DFT results

With PET-OMat-S (machine-learned potential), we obtain for antifluorite dimagnesium stannide (Fm3̄m) (remark: without LO-TO splitting) a maximum zone-center phonon frequency (no LO-TO splitting) of 205 cm⁻¹. In experiments on it, the highest zone-centre phonon is 221 cm⁻¹ (antifluorite, ceramic, 300 K, Raman spectroscopy).
Calculations on ordered SrSn₀.₇₅Si₀.₂₅ (Pmm2) (+1.5% uniaxial strain along [001]) with DFT-PBEsol yield an average DOS within approximately ±0.2 eV of the Fermi level of 0.461 states/eV per atom, a strain energy of 1.345 meV atom⁻¹ and a stress along the uniaxial loading direction (positive for tension) of 0.871 GPa.
Calculations on Pd2Fe3Ni2 (R3m) with SevenNet-0 (machine-learned potential) (remark: without LO-TO splitting) yield a maximum zone-center phonon frequency (no LO-TO splitting) of 330 cm⁻¹.
Calculations on yttrium(III) phosphide (Cmcm) with DFT (r2SCAN) yield an average DOS within approximately ±0.2 eV of the Fermi level of 0.055 states/eV per atom.
With hybrid DFT (HSE06), we obtain for Nb₂TaMo₆ (C2/m) an average DOS within approximately ±0.2 eV of the Fermi level of 0.375 states/eV per atom.
With rSCAN, we obtain for Cd₃In (Pm3̄m) an average DOS within approximately ±0.2 eV of the Fermi level of 0.329 states/eV per atom and an average vF of 14.73 10⁵ m/s.
Calculations on Ag₂Ni (P3̄m1) (on the lattice of Pt2Ni) with DFT (r2SCAN) yield a power reflection coefficient at 589 nm of 62.81 %, a real part of the complex refractive index at 589 nm of 2.311, a k (589 nm) of 3.728, a real part of the complex refractive index at 193 nm of 1.181 and a k (193 nm) of 1.436.
With DFT-PBEsol, we obtain for ordered IrNiCuAl₀.₅Ga₂.₅ (I4mm) (at 8 GPa) a cell volume per atom of 12.4 Å^3/atom.